Computed values

* 4H-tin disulfide: HSE06 calculated minimum vertical band gap 2.119 eV; vs expt.: SnS2 (CdI2 type (C6), P-3m1): smallest direct gap 2.88 eV (direct transition, optical absorption)
* ordered Mg0.25Zn0.75S (P-4m2): N12-SX calculated minimum vertical band gap 3.779 eV; vs expt.: Mg0.25Zn0.75S (alloy, P63mc): band gap 3.95 eV (film, 300 K, optical transmission)
* TlLiZn3O4 (Cm): HSE06 calculated minimum vertical band gap 2.976 eV
* dolomite-type BaB2SnO6, -1.5% biaxial strain in the (0001) plane: HISS+SOC calculated minimum vertical band gap 7.177 eV
* SnSTe (I2_12_12_1), -3% uniaxial strain along [100]: DD-RSH-CAM+SOC calculated minimum vertical band gap 2.079 eV
* PbCd2S3 (Imm2), +3% uniaxial strain along [001]: LDA calculated minimum vertical band gap 1.841 eV
* BaCO3 (R3m), -1% biaxial strain in the (0001) plane: WC calculated minimum vertical band gap 4.619 eV
* LiAg2SbS4 (I-4), +1% uniaxial strain along [110]: HSE06 calculated minimum vertical band gap 1.969 eV, elastic strain energy 0.308 meV atom⁻¹, axial stress under uniaxial loading (tensile positive) 0.427 GPa
* BeCdO2 (I-42d): N12-SX calculated minimum vertical band gap 3.108 eV
* SnZn3Se3Te (R3m): HSE06 (remark: doubtful) calculated minimum vertical band gap 0.778 eV
* BeCd2ZnTe4 (R3m), +2% biaxial strain in the (0001) plane: HSE06 calculated minimum vertical band gap 1.879 eV, elastic strain energy 5.950 meV atom⁻¹, average in-plane stress (tensile positive) 1.532 GPa
* Ba2CaF6 (Immm): r2SCAN calculated minimum vertical band gap 7.346 eV
* Fr2TlInBr6 (Fm-3m): PBEsol+D3(BJ)-ATM+SOC calculated minimum vertical band gap 1.973 eV
* MgScNO (P4/mmm), +2.4% uniaxial strain along [001]: WC calculated minimum vertical band gap 0.792 eV
* Sr4ZrPb3O12 (P-1), +1.6% biaxial strain in the (010) plane, other dimensions held: PBEsol calculated minimum vertical band gap 1.276 eV
* CaC2N2Se2 (C2/c), +3.6% uniaxial strain along [010]: r2SCAN0 calculated minimum vertical band gap 5.156 eV